Computed values

PBEsol run on Si5CGe4 (R3m), -1% uniaxial strain along [0001] finished: V/N = 18.9 Å³ per atom
PBEsol run on Hf-Ti-Sn compound HfTiSn4 (#97) finished: V/N = 23.0 Å³ per atom
HISS run on ScCo2Sn (Fm-3m), at 15 GPa (remark: doubtful) finished: V/N = 14.6 Å³ per atom [experimental value: ScCo2Sn (Fm-3m) at ambient pressure: volume = 14.81 Å³/atom (diffraction)]
PBEsol run on AuInSb2 (Pmm2) finished: V/N = 23.5 Å³ per atom
MACE-MPA-0 (machine-learned potential) run on Zr-Ti-Mo-Cr compound ZrTi3Mo6Cr2 (#160) finished: V/N = 16.3 Å³ per atom
r2SCAN run on Sr2Ag2PAs (P-6m2), at 3 GPa finished: V/N = 23.0 Å³ per atom
r2SCAN run on SrIrSi (P4/nmm) finished: V/N = 24.6 Å³ per atom
N12 run on In2CoNiSb2 (indium cobalt nickel antimonide) (#160), biaxial ε∥ = +0.5%, (10-10) plane finished: V/N = 19.2 Å³ per atom
PBEsol run on KNa2P (Pmmn) finished: V/N = 27.5 Å³ per atom
r2SCAN run on Sr3Zn3BiAs2H3 (#146), P = 10 GPa finished: V/N = 17.1 Å³ per atom
r2SCAN run on V2MoO8 (vanadium molybdenum oxide) (#35), -2% strain applied along the [001] axis finished: V/N = 12.9 Å³ per atom [experimental value: unstrained V2MoO8 (Cmm2): volume = 13.18 Å³/atom (diffraction)]
PET-MAD-S 1.6 (machine-learned potential) run on calcium difluoride (#58) finished: V/N = 15.9 Å³ per atom [experimental value: CaF2 (Fm-3m): volume = 13.59 Å³/atom (298 K, diffraction)]
LDA run on MgPb3SnS5 (magnesium lead tin sulfide) (#160), -1.2% strain applied along the [0001] axis finished: V/N = 22.8 Å³ per atom
PBEsol run on KTlIn2Cl4 (potassium thallium indium chloride) (#10) finished: V/N = 31.1 Å³ per atom
LDA run on Ta4AlSi (tantalum aluminum silicide) (#97) finished: V/N = 16.0 Å³ per atom
SevenNet-l3i5+D3(BJ) (machine-learned potential) run on Ca3MgF8 (calcium magnesium fluoride) (#71) finished: V/N = 14.7 Å³ per atom
TM run on V4ZnGeC2 (P-6m2) finished: V/N = 11.7 Å³ per atom
rVV10 run on NaNCO (#63) finished: V/N = 14.0 Å³ per atom
PET-OMat-S+D3(BJ) (machine-learned potential) run on Ga3AlN2P2 (Cm) finished: V/N = 15.2 Å³ per atom
r2SCAN run on Cu2CdSiSeTe3 (#8), -3% strain applied along the [100] axis finished: V/N = 26.2 Å³ per atom
r2SCAN run on In4GaN4Sb (#160) finished: V/N = 18.0 Å³ per atom
TPSS run on platinum (#139) finished: V/N = 15.5 Å³ per atom [experimental value: Pt (Fm-3m): volume = 15.09 Å³/atom (diffraction)]
PET-OMat-S (machine-learned potential) run on Si3Ge7 (#160), biaxial ε∥ = +2%, (0001) plane finished: V/N = 23.5 Å³ per atom
TM run on MgHg3Te4 (magnesium mercury telluride) (#156) finished: V/N = 34.4 Å³ per atom